Calculated properties

Calculations on CoMnSeTe (space group P3m1) (+1.5% uniaxial strain along [0001]) with AM05 yield a magnetic moment per atom of 0.80 Bohr magnetons per atom.
Calculations on Ti<sub>2</sub>Cl<sub>3</sub>I<sub>3</sub> (space group Amm2) with DFT-LDA yield a magnetic moment per atom of 0.03 Bohr magnetons per atom.
Calculations on CaCu5-type lanthanum pentanickel (at 16 GPa) with vdW-DF (remark: doubtful: the smearing may have much effect on the result) yield a magnetic moment per atom of 0.04 Bohr magnetons per atom.
With hybrid DFT (HSE06), we obtain for Ti4CrMoN6 (space group C2/m) (+3.6% uniaxial strain along [100]) a magnetic moment per atom of 0.22 Bohr magnetons per atom.
Calculations on Ag<sub>2</sub>CoSnO<sub>4</sub> (silver cobalt tin oxide) (space group C2/m) (spins ferromagnetic) with DFT-LDA yield a magnetic moment per atom of 0.39 Bohr magnetons per atom.
Calculations on CrTi3HfN5 (space group I4mm) with DFT (PBEsol) yield a magnetic moment per atom of 0.23 Bohr magnetons per atom.
Calculations on iron oxyfluoride (space group Pmn2<sub>1</sub>) with DFT-LDA yield a magnetic moment per atom of 0.00 Bohr magnetons per atom.
With DFT (PBE), we obtain for CrNiAs (chromium nickel arsenide) (space group P-62m) (+6.75% shear strain between [11-20] and [1-100]) a magnetic moment per atom of 0.93 Bohr magnetons per atom. In experiments on CrNiAs (P-62m), the net moment is 0.37 μB/atom (at 4.2 K, from magnetisation, by an Arrott plot, on a polycrystal).
With DFT (PBE), we obtain for Fe<sub>2</sub>CoNi intermetallic (space group P4/mmm) (+0.5% biaxial strain in the (001) plane) a magnetic moment per atom of 2.02 Bohr magnetons per atom.
Calculations on vanadium(II) chloride (space group C2/m) (+3% shear strain between [010] and [001]) with PBE+D3(BJ) yield a magnetic moment per atom of 0.00 Bohr magnetons per atom.
With DFT (r2SCAN), we obtain for MnCoNi intermetallic (space group P3m1) a magnetic moment per atom of 2.03 Bohr magnetons per atom.
Calculations on Fe2PtPd (space group Pmm2) (on the lattice of Fe2PtNi) with DFT (r2SCAN) yield a magnetic moment per atom of 1.62 Bohr magnetons per atom.
Calculations on NiAs-type chromium monotelluride (-3% biaxial strain in the (0001) plane, other dimensions held) with DFT (PBEsol) yield a magnetic moment per atom of 1.55 Bohr magnetons per atom. Experiment gives unstrained CrTe (P63/mmc) a saturation moment per atom of 1.2 μB.
With DFT (PBEsol), we obtain for Co2AlO4 (space group Fd-3m) a magnetic moment per atom of 1.00 Bohr magnetons per atom.
With PBE+U, we obtain for Ba<sub>2</sub>FeO<sub>3</sub> (barium iron oxide) (space group C2/c) a magnetic moment per atom of 0.00 Bohr magnetons per atom.
With DFT (PBEsol), we obtain for NaScMn<sub>4</sub>As<sub>4</sub> (sodium scandium manganese arsenide) (space group C2/m) (+1% biaxial strain in the (010) plane) a magnetic moment per atom of 0.72 Bohr magnetons per atom.